Compound, Space group, System, measured, Theory, Remark, Result
Y2MgSe4, Fd-3m, -, -, PBE, without LO-TO splitting, highest zone-center phonon frequency 239 cm-1
rhombohedral Ti3Mo3Co7, R3m, -, -, MACE-MPA-0 (machine-learned potential), -, elastic constant C44 54.53 GPa
tetragonal PtAg2Cu3, P4mm, -, -, PET-OMat-S (machine-learned potential), without LO-TO splitting, highest zone-center phonon frequency 226 cm-1
rhombohedral Co3In2Te2, R-3m, (0001)-layered antiferromagnetic order, -, PBEsol, -, lattice constant a 5.402 Å; lattice constant c 15.04 Å; density 8.668 g/cm³; mean distance to the nearest neighbour 2.529 Å
tetragonal MnCoPt3Ni3, P4mm, -, -, r2SCAN, -, net magnetic moment 1.1 μB/atom
MnCoCl2Br2, C2/m, -, -, LDA, not the ground state, formation energy -0.9 eV/atom
InGaS2, P63mc, on the lattice of InGaSe2, -, PBE+D3(BJ), without LO-TO splitting, highest zone-center phonon frequency 295 cm-1
cubic CuAgO, F-43m, -, -, PBE, -, density 7.461 g/cm³; mean distance to the nearest neighbour 2.384 Å; lattice constant a 5.505 Å; mean distance from the Cu site to its 4 nearest neighbours 2.384 Å
3R-tungsten(IV) sulfide, -, "+1.6% strain along [11-20], no Poisson relaxation", "unstrained WS2 (3R, R3m): optical gap 2.07 eV", HSE06@PBE, -, calculated band gap 1.4 eV
cubic lithium fluoride, Fm-3m, -, volume 8.17 Å³/atom (diffraction), LDA, -, volume 8 Å³/atom
orthorhombic Pb2SbNbO6, Amm2, +2% biaxial strain parallel to (010), -, PBE0@PBE, -, calculated band gap 3.6 eV
half-Heusler lithium zinc phosphide, -, "+2.25% strain along [110], no Poisson relaxation", -, PBEsol, -, mean distance to the nearest neighbour 2.461 Å; shortest distance from Zn to its first shell of neighbours 2.458 Å; longest distance from Zn to its first shell of neighbours 2.493 Å
rhombohedral LiAuReCl6, R3, -, -, LDA, -, net magnetic moment 0.0 μB/atom
orthorhombic MnPdCoPt5, Pmm2, -, -, PW91, -, density of states within about 0.2 eV of the Fermi level 1.176 states/eV per atom; spin polarisation near the Fermi level -17.99 %; largest spin moment on one atom 3.843 μB
tetragonal LaYAl2O6, I-42m, uniaxial strain ∥ [100]: -3.6%, -, LDA, -, mean electron effective mass 0.63 m_e
trigonal In4Al2P3Sb3, P3m1, uniaxial strain ∥ [0001]: +2.25%, -, PBE, -, volume 30 Å³/atom
monoclinic PbGe5, C2/m, "+3% strain along [100], no Poisson relaxation", -, WC, -, "density of states within about 0.4 eV of the Fermi level 0.207 states/eV per atom; uniaxial stress, positive in tension 2.736 GPa"
rhombohedral Hf2ZrGe2O10, R3m, -, -, PET-OMat-S (machine-learned potential), -, bulk modulus 227 GPa
hexagonal ordered W0.5Mo0.5Co3, P-6m2, uniaxial strain ∥ [11-20]: -1.5%, -, SevenNet-0 (machine-learned potential), -, "energy relative to the unstrained cell 1.834 meV/atom; uniaxial stress, positive in tension -3.419 GPa"
tetragonal LaSiGeTaO8, I-4m2, -, -, PBEsol, doubtful, mean electron effective mass 2.00 m_e
monoclinic IrNi3Si4, Pm, -, -, PBE, -, density 7.741 g/cm³; mean distance to the nearest neighbour 2.323 Å; lattice constant a 5.246 Å; lattice constant b 3.375 Å; lattice constant c 5.824 Å; β of the conventional cell 90.02 °
FeNi2Ge, P4/mmm, +1% biaxial strain in the (001) plane, -, PBE, not the ground state, volume 12 Å³/atom
Fe2CoPd, P4/mmm, -1.2% uniaxial strain along [001], -, EAM (force field), -, volume 12 Å³/atom
orthorhombic Si7C, Amm2, -2.4% biaxial strain parallel to (001), -, PBE, -, "density of states within about 0.2 eV of the Fermi level 0.094 states/eV per atom; energy relative to the unstrained cell 12.09 meV/atom; mean in-plane stress, positive in tension -4.616 GPa"
rocksalt yttrium(III) nitride, -, -, "formation enthalpy -299.2 kJ/mol (cubic, 298 K)", LDA, -, formation energy -2.1 eV/atom
tetragonal CoNiZnSn, P4mm, -1.2% biaxial strain parallel to (001), -, LDA, -, net magnetic moment 0.1 μB/atom
tetragonal Rb5PF2, P4/mmm, -, -, PBE+D3(BJ), -, volume 35 Å³/atom
spinel CoNi2S4, -, +2.4% biaxial strain parallel to (001), -, PBEsol, -, volume 14 Å³/atom
Heusler AuCuZn2, Fm-3m, -1% uniaxial strain along [111], -, PBEsol+D3(BJ), -, calculated band gap 0.0 eV
triclinic H2ZnSO5, P-1, -, "H2ZnSO5 (gunningite, C2/c): density 3.321 g/cm³ (calculated from X-ray cell)", r2SCAN, -, lattice constant a 5.092 Å; lattice constant b 5.133 Å; lattice constant c 7.488 Å; density 3.407 g/cm³; mean distance to the nearest neighbour 1.375 Å; shortest distance from Zn to its first shell of neighbours 2.039 Å
trigonal ordered In0.25Ga0.5Al0.25Se, P3m1, -2% biaxial strain parallel to (0001), -, PBE+D3(BJ), -, volume 25 Å³/atom
rhombohedral Ti8C5, R-3m, -, -, PBEsol, -, volume 12 Å³/atom